[HSE06] TiAl2O5 (#2), temperature: 300: κL along the highest-κL direction (BTE, HSE06, 300 K) = 14.17 W/(m K), mean lattice contribution to the thermal conductivity at 300 K with all elements monoisotopic (Boltzmann equation, HSE06) = 13.18 W/(m K), Γ_4ph/Γ_total of heat-carrying modes (300 K, BTE, HSE06) = 4.1 %, mean free path above which phonons carry half of the heat at 300 K (Boltzmann transport, HSE06) = 38.6 nm, lattice thermal conductivity κa at 300 K (Boltzmann transport, HSE06 hybrid functional) = 12.34 W/(m K), κph,b (300 K, HSE06 BTE) = 12.90 W/(m K) [observed: TiAl2O5 (tialite, Cmcm): thermal conductivity = 2 W/(m K) (ceramic, sintered at 1500 C, density only 2.9-3.0 g/cm3)]
[HSE06] IrAlO3 (#194): theoretical energy band gap = 3.9 eV
[r2SCAN+rVV10] (3-2-12)-oriented Cd7Sr6K2Ge39 surface (#146) (remark: perhaps lowered by a distortion): surface energy = 0.8 J/m²
[r²SCAN] TaLuO4 (#88): average volume per atom = 12 Å3/atom [observed: TaLuO4 (P2/c): volume = 11.92 Å³/atom (diffraction)]
[r²SCAN] Be3Cu12Si4 (#220), wavelength: 633, thickness: 10: b* = 2, CIELAB chroma C*ab = 2, fraction of incident solar radiation absorbed by a flat surface = 37 %, luminous transmittance in daylight (10 nm film) = 19 %, bandwidth of hyperbolic dispersion = 0.00 eV, reflectance contrast between polarisations at 633 nm = 0 points
[HSE06] TlPb2Br5 (I4/mcm), carriers: holes: mh* in the lightest direction (HSE06) = 1.16 m₀, mh* in the heaviest direction (HSE06) = 1.32 m₀, HSE06 density-of-states hole mass mdh = 4.45 m₀, assured HSE06 hole DOS effective mass = 1.96 m₀, HSE06 hole complexity factor = 6.6, assured Nv*K* for holes (HSE06) = 2.0
[r2SCAN+rVV10] (20-21)-oriented Ni3Ti-type Pd3Zr surface: surface energy = 2.3 J/m²
[r²SCAN] Pt8Te (#139): bandwidth of hyperbolic dispersion = 0.00 eV, CIELAB chroma C*ab = 3, CIELAB lightness = 87, a* value = 1, b* = 3, intermediate-to-maximum principal plasma frequency ratio = 0.88